Relaxed structures from a DFT study of B on Ge's site in GeSe (Pnma)

They can include metastable forms and reference structures, such as a clean host or a free molecule. Learned potentials proposed many of the starting structures, and made any amorphous part.

A periodic cell (BGe23Se24, charge -1), relaxed in r2SCAN+rVV10 with forces of up to 0.11 eV/Å left:
48
Lattice="0 -3.7969 -9.0978 0 -11.3908 0 -10.9665 0 -4.5489" pbc="T T T"
B -8.253 -14.238 -12.313
Se -9.276 -12.552 -11.68
Se -9.405 -4.482 -11.726
Se -9.213 -8.512 -11.5
Ge -6.963 -4.193 -11.013
Ge -6.919 -12.621 -10.868
Ge -6.81 -8.48 -10.652
Ge -1.391 -12.397 -9.577
Ge -1.37 -8.583 -9.565
Ge -1.407 -4.765 -9.563
Se -7.238 -10.414 -9.087
Se -3.864 -12.409 -9.017
Se -3.839 -8.623 -9.007
Se -7.131 -6.612 -8.979
Se -3.878 -4.8 -9.043
Se -7.339 -2.787 -8.942
Ge -9.669 -10.41 -8.57
Ge -9.597 -6.612 -8.623
Ge -9.81 -2.779 -8.425
Ge -4.178 -6.714 -7.356
Ge -4.144 -10.531 -7.312
Ge -4.201 -2.931 -7.337
Se -9.486 -8.503 -6.874
Se -9.419 -12.242 -6.775
Se -1.626 -10.502 -6.758
Ge -6.953 -8.403 -6.754
Se -1.665 -6.67 -6.767
Se -9.405 -4.752 -6.83
Se -1.708 -2.883 -6.752
Ge -6.915 -12.253 -6.38
Ge -6.885 -4.665 -6.361
Ge -1.33 -12.395 -5.062
Ge -1.26 -8.576 -5.1
Ge -1.342 -4.769 -5.077
Se -7.072 -10.292 -4.843
Se -7.08 -6.648 -4.766
Se -7.127 -2.752 -4.64
Se -3.799 -12.42 -4.503
Se -3.74 -8.589 -4.521
Se -3.807 -4.807 -4.463
Ge -9.475 -6.653 -4.15
Ge -9.551 -2.808 -4.118
Ge -4.197 -10.496 -2.887
Ge -4.177 -6.734 -2.809
Ge -4.213 -2.921 -2.796
Se -1.737 -10.483 -2.185
Se -1.705 -6.68 -2.152
Se -1.724 -2.89 -2.143
